At the vdW-DF2 level, marcasite-type RuP2 (Pnnm) shows an enthalpy of formation of -0.45 eV per atom. As measured, Na2Ga2GeS6 (Fdd2) has a band gap of 3.1 eV. According to HSE06, Na2Ga2GeS6 (Fdd2) has a calculated VBM–CBM gap of 3.88 eV. At the r²SCAN+D4 level, chalcopyrite TlCuSe$_2$ shows a calculated VBM–CBM gap of 0.00 eV. Experiment gives GaV4S8 (F-43m) a volume of 17.34 Å³/atom (diffraction). At the r²SCAN+D4 level, cubic GaV$_4$S$_8$ shows a V/N of 17.3 Å³/atom. In the lab, YSi (Cmcm) shows a = 4.25, c = 3.83 Å (on the paper's own axes). According to r²SCAN0, CrB-type YSi (Cmcm) has a unit-cell edge length a of 4.279 angstrom, a b of 10.552 angstrom and a c-axis length of 3.817 angstrom. Measurements on EuO (Fm-3m) find a volume of 17.01 Å³/atom (diffraction). At the r²SCAN+D4 level, EuO (Fm$\bar{3}$m) shows a V/N of 15.9 Å³/atom. When La10OSe14 (I41/acd) is measured, the volume is 26.52 Å³/atom (153 K, diffraction). At the r²SCAN+rVV10 level, La$_{10}$OSe$_{14}$ (I4$_1$/acd) shows a V/N of 26.7 Å³/atom. Measurements on Mg2Sn (Fm-3m) find a shear modulus of 34.2 GPa (single crystal, isotropic average of measured single-crystal elastic constants), a C11 of 82.4 GPa (sound velocities) and a C12 of 20.8 GPa (300 K). According to AM05, antifluorite Mg2Sn (Fm-3m) has a rigidity modulus μ of the isotropic aggregate of 29.6 GPa, a Young's modulus (isotropic average) of 72.1 GPa, a Poisson's ratio of a randomly oriented polycrystal of 0.220, a C11 of 76.4 GPa, a C12 of 26.3 GPa and a C13 of 26.3 GPa.